First-principles data

With the RPA on the volume (on r²SCAN's orbitals), we obtain for MgSO3·5H2O [P-1] a volume by the RPA of 8.80 Å³ per atom.
With PET-MAD, harmonic, on a structure that the potential relaxed and DFT didn't, we obtain for monoclinic Bi2S5 [#4] a lowest optical phonon at Γ (negative if imaginary) by a learned potential of -29 cm⁻¹, a highest phonon at Γ without the LO shift by a learned potential of 458 cm⁻¹, a lowest phonon among the waves that double the cell (negative if imaginary) by a learned potential of -29 cm⁻¹, a most imaginary phonon (negative, or 0 if there is none) by a learned potential of -29 cm⁻¹ and a top of the phonon spectrum by a learned potential of 458 cm⁻¹.
Calculations on tetragonal ZnBeSe2 [#115] with r²SCAN+rVV10 yield a formation energy of -0.86 eV/atom.
With r²SCAN, we obtain for the (10-12) surface of trigonal Ca2ScS3 [#164] a surface energy of 0.55 J/m2.
Calculations on trigonal CdGaAsPo [#156] with r²SCAN yield a calculated band gap of 0.00 eV.
Calculations on tetragonal NaInSe2 [#141] with r²SCAN+rVV10 (remark: the crystal is unstable) yield an energy given off on taking up O2 of 3.85 eV per molecule.
Calculations on LiMoSiO4 [Pnma] with r²SCAN+U yield a density of 4.32 g/cm³ and an energy above competing phases of -1 meV/atom.
With r²SCAN+U, we obtain for trigonal Lu2CuFeO5 [#157] a formation energy of -2.75 eV/atom.
Calculations on tetragonal TiV2O6 [#136] with r²SCAN+U yield a volume of 10.0 Å³/atom.
With r²SCAN, we obtain for cubic Ta3VNi8Ga4 [#221] a formation energy of -0.35 eV/atom.
With r²SCAN, we obtain for LiTiFeGa [F-43m] a bulk modulus of 92 GPa.
With r²SCAN, we obtain for CuHf2O5 [Pc] a volume of 12.0 Å³/atom.
With r²SCAN, we obtain for Fe5Co4Ge [R-3m] a largest atomic moment of 2.98 μB, a magnetisation of 2.04 T, a size of the spin polarisation at Fermi level of 41 % and a lead of parallel spins over the best other order of 51 meV per magnetic atom.
Calculations on orthorhombic CeYPaO6 [#44] with r²SCAN yield a bulk modulus of 202 GPa.
With r²SCAN, we obtain for monoclinic lanthanum oxyorthosilicate [#15] a volume of 15.4 Å³/atom.
Experiment gives KSb (P21/c) a volume of 37.39 Å³/atom (diffraction). Calculations on monoclinic KSb [#14] with LAK yield a volume of 39.6 Å³/atom.
When MnFe2O4 (Fd-3m) is measured, the volume is 10.96 Å³/atom (diffraction). With r²SCAN+U+rVV10, we obtain for trigonal manganese ferrite [#164] a volume of 11.4 Å³/atom.
Calculations on rhombohedral LaRhAl4Si2 [#166] with derived from the RPA on formation and cohesion (on r²SCAN's orbitals) yield a heat of formation per weight by the RPA of 1.072 kJ/g.
With r²SCAN, we obtain for orthorhombic Cr2GaGe [#25] a formation energy of -0.02 eV/atom.
Calculations on cubic LiHgIn3Sb4 [#215] with r²SCAN+rVV10 yield a formation energy of -0.22 eV/atom.
With r²SCAN, we obtain for NdTb2O5 [R-3m] a formation energy of -3.41 eV/atom.
Calculations on monoclinic Sr4Ni2O7 [#14] with r²SCAN+U yield a formation energy of -2.32 eV/atom.
With r²SCAN, we obtain for orthorhombic rubidium metaphosphate [#63] a calculated least direct gap of 5.27 eV.
Calculations on ScIn2N3 [Pnma] (no spin) with r²SCAN yield a formation energy of -0.52 eV/atom.